nickel monosilicide (Pmmn), ε_[010] = +2.4%, uniaxial by DFT-PBEsol -> lattice constant a 2.896 Å, lattice constant b 3.331 Å, lattice constant c 4.684 Å, density 6.379 g/cm³, mean distance to the nearest neighbour 2.337 Å, shortest distance from Ni to its first shell of neighbours 2.337 Å; vs experimental value: NiSi (Pmmn): a = 3.021 Å (synchrotron powder XRD, on the paper's own axes); unstrained NiSi (Pnma): density = 5.927 g/cm³ (X-ray)
barium tin hafnium oxide (BaSnHf2O6) (Pmm2), -0.8% isotropic strain within the (001) plane by DFT-r2SCAN (remark: doubtful) -> hole mass (harmonic mean over directions) 2.198 m_e
Zn5In3 (P3m1) by DFT-PBEsol -> calculated band gap 0.0 eV
indium vanadium oxide (In4V2O7) (P-3m1) by DFT-PBE -> hole mass (harmonic mean over directions) 0.274 m_e, shear modulus (Hill average) 9.01 GPa, Young's modulus (Hill average) 24.68 GPa, elastic constant C11 51.66 GPa, elastic constant C12 37.11 GPa